Calculated properties

## Nb3V3Fe2 (space group R3m)
r2SCAN+rVV10 results
calculated band gap: 0.00 eV

## zinc blende indium(III) antimonide (space group F$\bar{4}$3m, No. 216)
DFT (PBEsol) results
empirical-model Hv: 3.221 GPa
longitudinal sound velocity v$_{l}$ (polycrystalline): 3.556 km/s
S-wave velocity of the polycrystalline material: 1.929 km/s
Debye temperature (elastic): 197.3 K
observed: microindentation hardness 225 kgf/mm² (zinc blende, 20 g load, PMT-3 microhardness tester), longitudinal speed of sound 3.66 km/s (298 K), transverse speed of sound 1.91 km/s (293 K), Debye temperature 200 K (calorimetric, limit at 0 K)

## Li$_{2}$InFeO$_{4}$ (space group I$\bar{4}$m2, No. 119), +3.6% shear, axes [100] and [001]
DFT (LDA) results
net spin moment: 0.33 μB per atom

## rutile vanadium dioxide, ε_[100] = +2%, uniaxial
PET-OMat-S (machine-learned potential) results
atomic volume: 10.4 Å³/atom
observed: unstrained VO2 (P42/mnm): volume 9.77 Å³/atom (diffraction)

## CoPd (space group P-6m2), -0.75% uniaxial strain along [0001]
MACE-MPA-0 (machine-learned potential) results
lowest optical-branch frequency at the BZ center (negative for an imaginary mode): 128.6 1/cm

## NaLaSn2O6 (space group Fm-3m), at 5 GPa
r2SCAN0 results
calculated E$_{g}$ (direct): 5.164 eV

## Ga3Zn (space group Pm-3m)
DFT (PBEsol) results
atomic volume: 16.7 Å³/atom

## MgSc$_{2}$Si$_{2}$O$_{8}$ (space group P$\bar{3}$c1, No. 165)
MACE-MPA-0 (machine-learned potential) results
atomic volume: 13.4 Å³/atom